* ScLaBiFeO6 in R3, No. 146, ε_biax = +1.6% in the (0001) plane: DFT-PBEsol ε_zz (z normal to the (0001) plane) -1.699 %
* Si4C3Ge in Amm2, No. 38: MACE-MPA-0 (machine-learned potential) enthalpy of formation 0.16 eV atom⁻¹
* Cu2ScGaO4 in P-3m1, No. 164: DFT-PBE shear modulus (VRH average) 49.91 GPa, Young's modulus (Voigt–Reuss–Hill average) 133.5 GPa, elastic modulus C11 201.0 GPa, elastic modulus C12 73.04 GPa, elastic modulus C13 88.97 GPa
* BaSrHfSnO6 in Pmmm, No. 47, [010] axis strained uniaxially by +1.6%: DFT-r2SCAN length of lattice vector a 4.122 angstrom, unit cell dimension b 5.904 angstrom, unit cell dimension c 5.797 angstrom, crystallographic density D_x 7.275 g/cm³, average distance from each atom to its closest neighbor 2.228 angstrom, longest O bond length in the first coordination shell 2.077 angstrom
* Ga2NAs in P3m1, No. 156, ε_biax = +1.2% in the (0001) plane: DFT-PBEsol E_strained − E_unstrained 2.739 meV/atom, average of the two in-plane principal stresses (tension taken as positive) 2.199 GPa
* W2MoO9 in Cmmm, No. 65: DFT-r2SCAN enthalpy of formation -2.19 eV atom⁻¹
* WMoSe4 in P-6m2, No. 187, (0001) in-plane biaxial strain of +1.5%, no out-of-plane cell relaxation: GW (G₀W₀@PBE) theoretical band gap E_g 1.19 eV; vs experiment: Mo0.5W0.5Se2 (monolayer, P63/mmc): optical gap 1.65 eV (monolayer, 12 K, photoluminescence)
* PbSrRu2O6 in Amm2, No. 38, constrained to the BaSrRu2O6 lattice: DFT-PBEsol average DOS within approximately ±0.2 eV of the Fermi level 0.638 states/eV per atom
* Ti2TaVC4 in C2/m, No. 12: DFT-PBE theoretical band gap E_g 0.00 eV
* WS2 in P63/mmc, +1.5% uniaxial strain along [1-100]: DFT (LDA) (remark: without LO-TO splitting) highest phonon wavenumber at q = 0 (without LO–TO splitting) 441 cm⁻¹; vs experiment: unstrained WS2 (P63/mmc): highest zone-centre phonon 438.3 cm⁻¹ (powder, 300 K, infrared reflectance)
* Ga2S3 in R-3c: DFT (LDA) (remark: without LO-TO splitting) highest phonon wavenumber at q = 0 (without LO–TO splitting) 376 cm⁻¹; vs experiment: Ga2S3 (Cc): highest zone-centre phonon 411 cm⁻¹ (powder, infrared spectroscopy)
* α-Sr2CrO4 in I4/mmm, No. 139, under 6 GPa: DFT-PBEsol average DOS within approximately ±0.2 eV of the Fermi level 0.343 states/eV per atom, spin polarization near E_F 86.74 %, maximum site-projected spin moment 1.655 Bohr magnetons
* Ga5AsSb4 in Imm2, No. 44, [100] axis strained uniaxially by -1.5%: DFT-PBE E_strained − E_unstrained 1.759 meV/atom, uniaxial stress σ (positive in tension) -1.240 GPa
* B2 CoAl: DFT-r2SCAN V/N 11.2 A^3/atom
* tetragonal perovskite SrZrO3, [001] axis strained uniaxially by -1.6%: BLYP E_strained − E_unstrained 3.255 meV/atom, uniaxial stress σ (positive in tension) -4.541 GPa
* HfZrTiN3 in C2/m, No. 12, ε_biax = -0.5% in the (001) plane: DFT-r2SCAN average DOS within approximately ±0.4 eV of the Fermi level 0.301 states/eV per atom, E_strained − E_unstrained 0.937 meV/atom, average of the two in-plane principal stresses (tension taken as positive) -2.557 GPa
* LaYTa2O8 in P2, +0.8% uniaxial strain along [001]: DFT-PBEsol length of lattice vector a 5.188 angstrom, unit cell dimension b 5.537 angstrom, unit cell dimension c 5.422 angstrom, crystallographic density D_x 7.711 g/cm³, average distance from each atom to its closest neighbor 1.994 angstrom, min. Y–1NN distance 2.292 angstrom
* Sn2Ge2SeTe3 in Cm, No. 8, [001] axis strained by +1.5%, remaining dimensions unchanged: HSE06@PBE theoretical band gap E_g 0.42 eV
* ZnSiTe3 in R3c, No. 161: WC elastic modulus C44 10.39 GPa
* VO in Pm-3m, on the lattice of NbO: MACE-MPA-0 (machine-learned potential) longitudinal sound speed in the polycrystalline material 6.305 km s⁻¹, polycrystalline transverse sound velocity 3.165 km s⁻¹, Debye characteristic temperature from elastic data 451.9 K; vs experiment: unstrained VO (Fm-3m): Debye temperature 614 K
* SnSi3O8 in P2/m, No. 10: GW (G₀W₀@PBE) theoretical smallest direct gap 5.358 eV
* BiSb3S2Te4 in Cm, +1.6% uniaxial strain along [100], other dimensions held: PBE+D3(BJ) theoretical band gap E_g 0.15 eV
* Zn2SSe in R3m, No. 160, [0001] axis strained uniaxially by +1.2%: DFT-PBEsol average transverse strain -0.297 %
* TaSi2C3 in Imm2, No. 44: DFT-r2SCAN average DOS within approximately ±0.2 eV of the Fermi level 0.176 states/eV per atom
* BaCd3O4 in Pm-3m, No. 221: DFT-PBE length of lattice vector a 5.048 angstrom, crystallographic density D_x 6.954 g/cm³, average distance from each atom to its closest neighbor 2.524 angstrom
* In2Te3, sheet, on the lattice of Sb2Te3: DFT-PBE (remark: doubtful) average DOS within approximately ±0.2 eV of the Fermi level 0.393 states/eV per atom
* HfZrTiSe6 in P3m1, No. 156: DFT-r2SCAN (remark: doubtful) average DOS within approximately ±0.2 eV of the Fermi level 0.087 states/eV per atom
* In2S3 in R-3m, No. 166: DFT (LDA) bulk modulus K 47 GPa; vs experiment: In2S3 (I41/amd): bulk modulus 63 GPa (powder, high-pressure X-ray diffraction)
* wurtzite ZnSe, ε_biax = -0.75% in the (0001) plane: Stillinger-Weber (force field) V/N 22.6 A^3/atom; vs experiment: unstrained ZnSe (P63mc): volume 22.39 Å³/atom (diffraction)
* W2Se3S, two-dimensional crystal, biaxially strained in plane by +0.5%: DFT-PBE (remark: doubtful) electron affinity 3.86 eV
* Ni2Ga in P6_3/mmc, No. 194: DFT-PBEsol length of lattice vector a 4.002 angstrom, unit cell dimension c 4.958 angstrom, crystallographic density D_x 9.039 g/cm³, average distance from each atom to its closest neighbor 2.366 angstrom; vs experiment: a = 3.99, c = 4.97 Å (B8)
* CaLa2TiO6 in P2_1/c, No. 14, [010] axis strained uniaxially by +1.5%: PBE0 theoretical band gap E_g 5.72 eV